[r2SCAN+rVV10] trigonal LiMn2Zn2P3 (space group P3m1): average volume per atom = 17 Å3/atom
[r2SCAN+rVV10] monoclinic dilithium tetrachlorocuprate(II) (Li2CuCl4) (space group C2/m): average volume per atom = 19 Å3/atom
[HSE] orthorhombic Ag2BaSiSe4 (space group I222): average volume per atom = 27 Å3/atom
[r²SCAN] orthorhombic Mn3B4 (space group Immm): average volume per atom = 8 Å3/atom; vs expt.: volume = 8.24 Å³/atom (diffraction)